First-principles data

DFT-HSE06 gives monoclinic CaYPt2Cd (C2) a volume of 22 Å³/atom.

AM05 predicts that tetragonal Pb2Fe2OS2F2 (I4/mmm) (under an applied pressure of 4 GPa) has a density of states within about 0.2 eV of the Fermi level of 0.504 states/eV per atom, a spin polarisation near the Fermi level of -46.02 % and a largest spin moment on one atom of 3.237 μB.

mBEEF gives Ca2SbBr (R-3m) a volume of 33 Å³/atom.

DFT-HSE06 gives Ag3PO4 (R3c) a computed smallest direct gap of 2.197 eV.

DFT-PBEsol predicts that orthorhombic Mg2Cd5Te7 (Imm2) has a lattice constant a of 4.590 Å, a lattice constant b of 32.04 Å, a lattice constant c of 6.459 Å, a density of 5.257 g/cm³, a mean distance to the nearest neighbour of 2.796 Å and a mean distance from Mg to its 4 nearest neighbours of 2.787 Å.

DFT-PBEsol predicts that hexagonal ordered Mg0.5Zn1.5Ag (P6/mmm) (constrained to the MgPd2Zn3 lattice) has a density of states within about 0.2 eV of the Fermi level of 0.273 states/eV per atom, a Drude plasma energy (mean over directions) of 6.798 eV, a Drude plasma energy (in the basal plane) of 6.271 eV, a Drude plasma energy (along c) of 7.744 eV, a resistivity times mean free path, ρλ (mean over directions) of 11.52 10⁻¹⁶ Ω m² and a resistivity times mean free path, ρλ (in the basal plane) of 12.89 10⁻¹⁶ Ω m².

TM predicts that hexagonal RaPdO3 (P63mc) has a formation energy of -1.6 eV/atom.

Experiment gives GaAl2N3 (alloy, P63mc) a band gap of 4.87 eV (film, optical transmittance and reflectance). DFT-HSE06 gives orthorhombic GaAl2N3 (Immm) ((010) in-plane biaxial strain of +1.5%, no out-of-plane cell relaxation) a computed band gap of 3.9 eV.

DFT-HSE06 gives CsO2Cl (C2/c) a computed smallest direct gap of 4.731 eV and a hole mass (harmonic mean over directions) of 4.088 m_e.

DFT-r2SCAN predicts that tetragonal ZrAuLi (I4mm) has a volume of 18 Å³/atom.

When unstrained Si2N2O (Cmc21) is measured, the volume is 11.81 Å³/atom (diffraction). DFT-r2SCAN gives Si2N2O (Cmc21) (+1.5% biaxial strain in the (001) plane) a volume of 12 Å³/atom.

PET-OMAD-S (machine-learned potential) predicts that CuInTe2 (I-42d) (-3% uniaxial strain along [100], other dimensions held) has a lowest optical phonon at the zone centre (negative if imaginary) of 41.57 cm⁻¹.

DFT-PBEsol gives tetragonal Ca2TeH2 (I4/mmm) an elastic constant C13 of 26.21 GPa, an elastic constant C33 of 61.42 GPa, an elastic constant C44 of 27.83 GPa, a Poisson's ratio (Hill average) of 0.235, a longitudinal speed of sound in a polycrystal of 4.723 km/s and a transverse speed of sound in a polycrystal of 2.781 km/s.

DFT-HSE06 predicts that trigonal GaBNSb (P3m1) (+2.4% (0001) biaxial strain) has a computed band gap of 0.0 eV.

DFT-HSE06 predicts that triclinic CuHg2GaSe3S (P1) has a hole mass (harmonic mean over directions) of 0.183 m_e.

HSE06+D3(BJ) predicts that AsN (Cm) has a computed smallest direct gap of 2.838 eV.

DFT-PBEsol gives tetragonal YAlO2S (P4mm) a long-wavelength refractive index (mean over directions) of 2.161 and a birefringence (extraordinary less ordinary index) of -0.014.

In the lab, VPt3 (Pm-3m) shows a saturation moment per atom of 0.0253 μB (Cu3Au type, atomically ordered). optB88-vdW predicts that Cu3Au-type VPt3 has a magnetic moment of 0.3 μB/atom.

DFT-PBEsol gives cubic ReO3 (+1% axial strain in the [111] direction) a resistivity times mean free path, ρλ (in the basal plane) of 13.15 10⁻¹⁶ Ω m², a resistivity times mean free path, ρλ (along c) of 12.80 10⁻¹⁶ Ω m², an energy relative to the unstrained cell of 0.802 meV/atom and a uniaxial stress, positive in tension of 1.956 GPa.

DFT-PBEsol predicts that orthorhombic ordered MgS0.2Se0.8 (Immm) has a static dielectric constant of 17.

DFT-PBEsol predicts that orthorhombic ordered Nb0.5Ta0.5W0.5Mo0.5 (Pmmm) has a formation energy of -0.1 eV/atom.

DFT-r2SCAN predicts that trigonal ordered ScTlS0.5Se1.5 (P3m1) has a density of 6.285 g/cm³, a mean distance to the nearest neighbour of 2.829 Å, a lattice constant a of 3.906 Å, a lattice constant c of 15.35 Å and a mean distance from the Sc site to its 6 nearest neighbours of 2.698 Å.

DFT-HSE06 predicts that cubic TiPdGe (F-43m) has a computed smallest direct gap of 2.057 eV.

rVV10 predicts that monoclinic ScBrI2 (C2/m) (under an applied pressure of 3 GPa) (remark: without LO-TO splitting) has a highest zone-center phonon of 267 cm-1.